First-principles data

DFT (LDA) predicts that NiTe2 in P63/mmc has an average DOS within approximately ±0.2 eV of the Fermi level of 0.549 states/eV per atom.
OFR2 gives Ba2AgPd3Zn4 in No. 21 (remark: doubtful: it includes the strain energy of another functional's geometry) a ΔE_f of -0.41 eV/atom.
r²SCAN+rVV10 predicts that MnSnS4 in P2/m (spins alternating (100) planes) has a mean atomic volume of 20.7 Å^3/atom.
hybrid DFT (HSE06) predicts that V8Ni in No. 139 has an average DOS within approximately ±0.2 eV of the Fermi level of 0.665 states/eV per atom.
hybrid DFT (HSE06) predicts that Pb2HgSe2Te in No. 8 (remark: doubtful: it includes the strain energy of another functional's geometry) has a ΔE_f of -0.38 eV/atom.
DFT (LDA) predicts that WS2 in R-3m has an average DOS within approximately ±0.2 eV of the Fermi level of 0.392 states/eV per atom and a ⟨v_F⟩ of 4.474 10⁵ m/s.
DFT (r2SCAN) gives BeHgZn8Se6Te4 in C2 a m_e* of 0.13 m_0.
DFT (r2SCAN) gives Co2Cu4Al9 in No. 164 a ρ_calc of 4.839 g/cm^3, a mean nearest-neighbour (NN) spacing of 2.415 angstrom, an a of 4.063 angstrom, a unit cell dimension c of 14.76 angstrom and an average Co-site bond length (11 nearest neighbors) of 2.533 angstrom.
DFT-PBEsol predicts that TiMn2P2 in No. 139 has an average DOS within approximately ±0.2 eV of the Fermi level of 0.981 states/eV per atom.
DFT (r2SCAN) gives ordered Si0.375Ge0.625O2 in No. 1 a longest Si–neighbour distance in the first coordination sphere of 1.635 angstrom.
r²SCAN+D3(BJ) gives orpiment (arsenic trisulfide) (uniaxial strain ε = -1.2% along [001]) an a of 4.306 angstrom, a cell length b of 9.638 angstrom, a unit cell dimension c of 12.03 angstrom, a ρ_calc of 3.481 g/cm^3, a mean nearest-neighbour (NN) spacing of 2.263 angstrom and a shortest S nearest-neighbour distance of 2.250 angstrom. In experiments on As2S3 (monoclinic alpha (orpiment), P21/c), a = 4.263, b = 9.606, c = 12.184 Å (300 K, P21/c setting, synchrotron powder XRD, on the paper's own axes). In experiments on unstrained As2S3 (auripigment (orpiment), P21/c), the density is 3.49 g/cm³.
DFT (LDA) gives beta-quartz silica (uniaxial strain ε = +1.6% along [0001]) a theoretical lowest direct bandgap of 5.548 eV. Experimentally, unstrained SiO2 (P42/mnm) has an optical gap of 8.75 eV (single crystal, 290 K, optical absorption threshold).